When Aurivillius-phase calcium bismuth tantalate (space group Cmc2₁) is calculated with G0W0 from r2SCAN (with r2SCAN's spin-orbit coupling added), the computed min. direct gap (G0W0, incl. SOC) is 4.63 eV and the computed offset of the smallest direct gap above the band gap in G0W0 with SOC is 0.03 eV.
We ran DFT (r2SCAN) on PbGa₂Zn₃Ba₅ (space group P-6m2) and found that its density ρ is 5.85 g/cm³, its ΔE vs. competing phases is 1 meV atom⁻¹, its energy of cohesion is 2.57 eV/atom and its density of states at the Fermi level is 0.41 per eV per atom.
We ran DFT (r2SCAN) on NbRu (space group P4/mmm) and found that its volume is 16 Å³ per atom. In experiments on it, the volume is 15.88 Å³/atom (diffraction).
When ilmenite-type calcium tin oxide is calculated with hybrid DFT (HSE06), the a-axis lattice thermal conductivity at room temperature (BTE, HSE06) is 13.32 W/m-K, the κ_lat along the b axis at room temperature from the phonon Boltzmann equation in HSE06 is 13.32 W/m-K, the component of the lattice thermal conductivity tensor along c at room temperature (DFT-HSE06, BTE) is 9.13 W/m-K, the phonon mean free path at which the normalized cumulative κL reaches 0.5 (BTE with HSE06, T = 300 K) is 66.2 nm, the average lattice thermal conductivity without isotope scattering at room temperature from the Boltzmann transport equation using HSE06 is 12.10 W/m-K and the 4ph share of the total scattering rate of heat-carrying phonons at room temperature (HSE06 phonon BTE) is 3.4 %. Experimentally, CaSnO3 (Pnma) has a thermal conductivity of 0.0327 W/(cm K) (ceramic, 318.7 K, sample density 5.08 g/cm3, water absorption 0.57%, longitudinal heat flow) and a thermal conductivity of 0.03 W/(cm K) (337.4 K, specimen density 5.08 g/cm3, 0.57% water absorption, second run).
We ran DFT (r2SCAN) on Ti₅GeSi₂ (space group I4/mcm) and found that its largest atom-resolved magnetic moment is 0.44 Bohr magnetons, its μ_0M_s is 0.00 T, its absolute value of the spin polarization at EF is 0.00 % and its energy by which FM order is favored over the best competing order is -17 meV per magnetic atom.
When Y4TlS2 (space group Cmcm) is calculated with DFT (r2SCAN), the density ρ is 5.89 g/cm³, the ΔE vs. competing phases is 2 meV atom⁻¹, the energy of cohesion is 5.00 eV/atom and the density of states at the Fermi level is 0.61 per eV per atom.
We ran r2SCAN+rVV10 on the (11-1) surface of BaSrCaWO6 (space group Cm) and found that its E_surf is 1.2 J m⁻².
When the (100) surface of BaLu2Te4 (space group Pnma) is calculated with DFT (r2SCAN), the ionization energy is 4.4 eV.